crystal & space group & system & method & result & expt. \\
\hline
Cd2GeTe4 & I-4 & - & hybrid DFT (HSE06) & calculated band gap 1.32 eV & - \\
half-Heusler ScAuSn & - & - & DFT (r2SCAN) & formation energy -0.46 eV/atom & - \\
ZrAuIn & F$\bar{4}$3m, #216 & - & the study of doping limits (r²SCAN, against HSE06's band edges) & n-type doping limit below the conduction-band bottom -0.791 eV; p-type doping limit above the valence-band top -0.23 eV & - \\
Bi14MoO24 & P1 & interstitial Li & r²SCAN, against HSE06's band edges & defect's donor level, below the conduction-band bottom 0.70 eV; defect's acceptor level, above the valence-band top 3.22 eV; defect's deepest level, from the nearer band edge 0.70 eV & - \\
FePd$_{6}$Au & P4/mmm, #123 & - & DFT (r2SCAN) & bulk modulus 180 GPa & - \\
strontium selenite (SrSeO$_{3}$) & Pnma, #62 & - & DFT (r2SCAN) & volume 15.3 Å³/atom & SrSeO3 (P21/m): volume 15.29 Å³/atom (295 K, diffraction) \\
Ba$_{7}$Cr(O$_{2}$)$_{8}$ & Cm, #8 & - & PBE0 & density 5.19 g/cm³; energy above competing phases 263 meV/atom & - \\
Sn$_{2}$SeS & Pmc2$_{1}$, #26 & - & hybrid DFT (HSE06) & calculated band gap 0.89 eV & - \\
La3Bi2Se & P-3m1 & - & r²SCAN+rVV10 & density 7.55 g/cm³; energy above competing phases 16 meV/atom; cohesive energy 5.03 eV/atom; states at Fermi level 0.36 per eV per atom & - \\
Mg$_{2}$CdSeS$_{2}$ & Cmc2$_{1}$, #36 & - & hybrid DFT (HSE06) & calculated band gap 3.44 eV & - \\
Na$_{2}$ZnF$_{4}$ & Pbam, #55 & (1 1 1)-oriented surface & DFT (r2SCAN) & ionization potential 6.94 eV & - \\
D019 Co$_{3}$Pt & P6$_{3}$/mmc, #194 & neutral V$_{Co}$, Co-rich & DFT (r2SCAN) & formation energy 1.77 eV & - \\